Calculated properties

When Cs2Rb2OI2 (space group I4/mmm) is calculated with SevenNet-0 (machine-learned potential), the atomic volume is 45 Å3/atom.
When xenotime-type LuPO4 (at 4 gigapascals) is calculated with r2SCAN, the atomic volume is 11 Å3/atom. In the lab, LuPO4 (I41/amd) at ambient pressure shows a volume of 11.44 Å³/atom (298 K, diffraction).
We ran PET-MAD-S 1.6 (machine-learned potential) on K2CdSnS4 (space group I-42m) (+1.5% biaxial strain in the (110) plane) and found that its atomic volume is 26 Å3/atom.
When HgZn3SSe3 (space group P3m1) is calculated with MACE-MPA-0 (machine-learned potential), the atomic volume is 24 Å3/atom.
When AgInSe2O8 (space group C2/m) is calculated with mBEEF, the atomic volume is 16 Å3/atom.
We ran vdW-DF2 on YAgSe2 (space group P212121) and found that its atomic volume is 28 Å3/atom.
We ran rev-vdW-DF2 on Se2S (space group C2) (-1.2% biaxial strain in the (010) plane) and found that its atomic volume is 25 Å3/atom.
When LaPt3B (space group P4mm) is calculated with PET-OMAD-S (machine-learned potential), the atomic volume is 16 Å3/atom.
We ran r2SCAN on scheelite SrWO4 (space group I41/a) and found that its atomic volume is 15 Å3/atom.
When MoTiSiGe3 (space group C2) (-1.5% biaxial strain in the (010) plane) is calculated with optB88-vdW, the atomic volume is 16 Å3/atom.
We ran r2SCAN on ZnInAl3 (space group Cm) and found that its atomic volume is 19 Å3/atom.
We ran PBEsol on β-ZrSi (space group Cmcm) and found that its atomic volume is 17 Å3/atom. In the lab, it shows a volume of 17.49 Å³/atom (diffraction).
We ran PBEsol on KNaAsH (space group P3m1) and found that its atomic volume is 24 Å3/atom.
We ran PBEsol on Rh2Cd3In (space group Fmmm) and found that its atomic volume is 20 Å3/atom.
We ran PBEsol on In2Se5 (space group I4/m) and found that its atomic volume is 27 Å3/atom.
When TiNbMoZn (space group P4mm) (-1% uniaxial strain along [001]) is calculated with rVV10, the atomic volume is 16 Å3/atom.
When monoclinic GeAs is calculated with rVV10, the atomic volume is 25 Å3/atom.
When InAl5As3P3 (space group P3m1) is calculated with HSE06, the atomic volume is 22 Å3/atom.
When Cd4SSe2Te (space group Cm) is calculated with Stillinger-Weber (force field), the atomic volume is 28 Å3/atom.
We ran PBEsol on Zn2PbO4 (space group Fd-3m) and found that its atomic volume is 12 Å3/atom.
When Sc2Se (space group I4/mmm) is calculated with HISS, the atomic volume is 19 Å3/atom.
We ran PBEsol on SnSi3 (space group R3m) (under biaxial strain of +0.8% in the (0001) plane) and found that its atomic volume is 24 Å3/atom.
When AgAuCl4 (space group C2/c) is calculated with rVV10, the atomic volume is 24 Å3/atom. When AgAuCl4 (C2/c) is measured, the volume is 24.88 Å³/atom (diffraction).
We ran PBEsol on MgHgTe2 (space group R3m) and found that its atomic volume is 34 Å3/atom.